First-principles data

r²SCAN predicts that K3Yb(PO4)2 (space group C2/m) has a mean atomic volume of 14.8 Å³ per atom.

r²SCAN predicts that AgMg2PuO6 (space group #146) has a mean atomic volume of 12.2 Å³ per atom.

r2SCAN+rVV10 predicts that Cs3BS3 (space group #14) has a mean atomic volume of 32.4 Å³ per atom. As measured, Cs3BS3 (P21/c) has a volume of 33.02 Å³/atom (diffraction).

r2SCAN+rVV10 gives Rb5AuP2 (space group P63/mmc) a mean atomic volume of 35.4 Å³ per atom.